Simulation summary

Compound, Space group, measured, Theory, Volume [Å³/atom]
In2TeSe, P-3m1, -, MACE-MPA-0+D3(BJ) (machine-learned potential), 32.7
BaSrCdHg3, R3m, -, r2SCAN, 29.0
zirconium niobium nickel silicide (ZrNbNi2Si4), P4mm, -, r2SCAN, 14.4
VSn3Se8, P-3m1, -, BEEF-vdW, 26.5
V4Cr5, C2/m, -, vdW-DF2, 12.9
B4C2SeS, I-4, -, HSE06, 9.2
Ir5InGa4 intermetallic, P4/mmm, -, SevenNet-l3i5 (machine-learned potential), 14.9
ZrTa4Co, P4/mmm, -, r2SCAN, 17.4
VCr2Co3Rh2, C2/m, -, SevenNet-0 (machine-learned potential), 12.1
Ca2PF, Pmmn, -, PBEsol, 20.8
LuCl2Br, C2/m, -, optB88-vdW, 28.8
α-GaTe, -, volume = 29.94 Å³/atom (diffraction), MACE-MPA-0+D3(BJ) (machine-learned potential), 29.3
Mg2Pt2ZnIn intermetallic, P-4m2, -, SevenNet-l3i5 (machine-learned potential), 20.4
lead tin oxide (PbSnO3), P4mm, PbSnO3 (Fd-3m): volume = 15.39 Å³/atom (diffraction), PBEsol, 13.7
TiHf6Zr2 intermetallic, Amm2, -, PBEsol, 21.0
CdSnZn2Te4, I-4, -, PET-OMat-S (machine-learned potential), 35.1